Formula, Space group, System, Functional, Remark, Result, lab value
Na2ZnVO4, #187, -, r²SCAN, -, magnetic moment 0.03 Bohr magnetons per atom, -
YFe5, #191, -, SevenNet-0 (machine-learned potential), -, cell volume per atom 14.4 A^3/atom, volume 13.90 Å³/atom (diffraction)
Hf3SnS8, #115, -, MACE-MPA-0 (machine-learned potential), -, cell volume per atom 21.2 A^3/atom, -
ordered Sc0.5Ga0.5N, #166, +1.5% uniaxial strain parallel to [11-20], SevenNet-l3i5 (machine-learned potential), -, elastic strain energy 1.217 meV/atom; uniaxial stress (tension positive) 2.352 GPa, -
NbSnSi4Ge6, #21, -, SevenNet-l3i5 (machine-learned potential), -, ΔHf 0.22 eV/atom, -
rock-salt rubidium chloride, -, -, PBE0, -, calculated minimum vertical band gap 7.004 eV, band gap 8.35 eV (NaCl structure)
Li3AgBr4, #166, -, PBEsol, -, density 4.486 g/cc; mean NN distance 2.735 Å; length of lattice vector a 3.882 Å; unit-cell parameter c 38.14 Å; average first-shell bond length around the Br site 2.723 Å, -
ordered Ba0.5Sr0.5TiO3, #38, -, PBE, -, calculated minimum vertical band gap 2.399 eV, "Ba0.5Sr0.5TiO3 (alloy, Pm-3m): smallest direct gap 3.96 eV (film, optical transmittance)"
ordered InP0.2As0.8, #82, -, r2SCAN+D3(BJ)-ATM, -, effective mass of electrons 0.02 m₀, -
Co3Pt2Cu3Al8, #25, biaxially strained by +2.4% in the (001) plane, PBEsol, -, magnetic moment 0.05 Bohr magnetons per atom, -
TiSiC2, #156, -, PBE, -, calculated electronic band gap 1.14 eV, -
InN, P-6m2, started as WC type, LDA, -, calculated electronic band gap 0.00 eV, "InN (phase not stated): band gap 0.7 eV (298 K, low doping, approximate)"
Sr3AlNbO7, I4mm, +0.5% biaxial strain in the (001) plane, HSE06@PBE, -, calculated electronic band gap 2.19 eV, -
ordered Mg0.75Zn0.25S, #123, -, LDA, -, "density 3.347 g/cc; mean NN distance 2.519 Å; length of lattice vector a 3.603 Å; unit-cell parameter c 10.19 Å; ⟨dNN⟩ (S site, 6-fold coordination) 2.547 Å", -
SnSe (tin(II) selenide), -, "atomically thin sheet, biaxial in-plane strain ε = +0.75%", LDA, -, elastic strain energy 1.072 meV/atom; mean in-plane stress (σxx + σyy)/2 (negative in compression) 0.498 N/m, -
ordered Sr0.5Ca0.5TiO3, #99, biaxially strained by +3.6% in the (001) plane, r²SCAN, -, elastic strain energy 32.23 meV/atom; average in-plane stress (tensile positive) 12.06 GPa, -
HfWCSi, R3m, +1.6% biaxial strain in the (0001) plane, WC, -, density of states within about 0.2 eV of the Fermi energy 0.223 states/eV per atom; average Fermi velocity 3.416 10⁵ m/s, -
Y5Pb3, P63/mcm, -, PET-OMAD-S (machine-learned potential), -, ΔHf -0.65 eV/atom, "formation enthalpy -519 kJ/mol (give or take 0.037, by direct synthesis calorimetry)"
Co, Fm-3m, -, revPBE, -, magnetic moment 1.69 Bohr magnetons per atom, "saturation moment per atom 1.7 μB (fcc, bulk phase value)"
Hf2Ti2C3N, #160, -, PET-OMAD-S (machine-learned potential), -, ΔHf -1.22 eV/atom, -
MoTe2 (molybdenum ditelluride), -, "atomically thin sheet, +2% in-plane uniaxial strain perpendicular to the shortest lattice vector, other dimensions fixed", PBE, -, elastic strain energy 4.259 meV/atom; uniaxial membrane stress (negative in compression) 1.721 N/m, -
GaP (gallium(III) phosphide), -, biaxially strained by -2% in the (001) plane, r2SCAN+D4, -, elastic strain energy 7.917 meV/atom; average in-plane stress (tensile positive) -3.246 GPa, -
BaSrMo2O6, P4/mmm, -, r²SCAN, doubtful, density of states within about 0.2 eV of the Fermi energy 0.352 states/eV per atom, -
ordered GeZr0.5Ti0.5O3, #25, -, mBJ, -, calculated minimum vertical band gap 2.914 eV, -
alpha-cristobalite silicon dioxide, #92, -, LDA, doubtful: it includes the strain energy of another functional's geometry, ΔHf -3.14 eV/atom, formation enthalpy -908.3 kJ/mol (298 K)
α′-Ag3In, -, -, PBE, -, density of states within about 0.2 eV of the Fermi energy 0.307 states/eV per atom; average Fermi velocity 12.15 10⁵ m/s, -
RuCo2Ni, Pmm2, -, r2SCAN+rVV10, -, magnetic moment 1.24 Bohr magnetons per atom, -
PbTiO2Te, #123, -, PBEsol, -, cell volume per atom 18.1 A^3/atom, -
YZn5, P6/mmm, -, PW91, -, density of states within about 0.2 eV of the Fermi energy 0.318 states/eV per atom, -
ordered GaTe0.25Se0.5S0.25, #156, -, PBE+D3(BJ), -, effective mass of electrons 0.12 m₀, -
Mg4HfN4, #215, -, TPSS, -, effective mass of electrons 0.33 m₀, -
Au3Al, #221, at the lattice parameters of Au3Mg, PBEsol, -, second-order elastic constant C44 26.65 GPa; Poisson's ratio (Voigt–Reuss–Hill average) 0.428; longitudinal sound velocity vl (polycrystalline) 3.318 km/s; isotropic aggregate VS 1.179 km/s; elastic-constant Debye temperature TD 155.4 K, -